1. K2PdC2 (space group P-3m1): GW (G0W0@LDA) calculated band gap 1.97 eV; vs measured: optical gap 2.55 eV (at the absorption edge's inflection point, at an unstated temperature, by diffuse reflectance, on a powder)
2. CrSi₂ (chromium disilicide) (space group P6₄22), -2.25% biaxial strain in the (0001) plane, other dimensions held: GGA-PBEsol calculated band gap 0.40 eV; vs measured: unstrained CrSi2 (C40, P6222): band gap 0.35 eV (single crystal)
3. ZnGeN₂ (zinc germanium nitride) (space group R3m), at 5 GPa: GGA-PBEsol calculated band gap 0.00 eV; vs measured: ZnGeN2 (Pna21) at ambient pressure: band gap 3.42 eV (powder)
4. ReMoSe₄, isolated sheet, -0.75% biaxial strain in its plane: r²SCAN calculated band gap 0.00 eV
5. AlMg₄Sr (space group P6̄m2): GGA-PBE calculated band gap 0.00 eV
6. MgH4ZnO4 (space group P2/m), -2.4% biaxial strain in the (100) plane: PBE+D3(BJ) calculated band gap 3.24 eV
7. Ir₃AgPt (space group R3m), on the lattice of PtAgCu3: GGA-PBEsol calculated band gap 0.00 eV
8. PbGeSSe (space group Pmc2₁), -1% biaxial strain in the (010) plane: HSE06@PBE (remark: doubtful) calculated band gap 1.20 eV
9. VCrS₄ (space group P6̄m2), +1.5% biaxial strain in the (0001) plane, other dimensions held: LDA (VWN) calculated band gap 0.00 eV
10. AlBNAs (space group P3m1): HSE06 calculated band gap 1.24 eV
11. NiCoMn (space group P3m1), +1.5% biaxial strain in the (0001) plane: r²SCAN calculated band gap 0.00 eV
12. Pb2BiTaO6 (space group Pmm2), at 1.5 GPa: rev-vdW-DF2 calculated band gap 1.24 eV
13. In3AlN4 (space group Pm), +1.5% biaxial strain in the (001) plane: HSE06@PBE calculated band gap 1.29 eV
14. Al₆Cu₂Ru (space group Cmmm): GGA-PBE calculated band gap 0.00 eV
15. WO₃ (tungsten trioxide) (space group Pm3̄m), -0.5% biaxial strain in the (001) plane: GW (G0W0@PBE) calculated band gap 1.07 eV; vs measured: WO3 (P21/c): band gap 2.7 eV (n-type)
16. ZrCuKS₃ (space group Cmcm): HSEsol calculated band gap 1.48 eV; vs measured: optical gap 1.4 eV (at an unstated temperature, by diffuse reflectance, on a powder)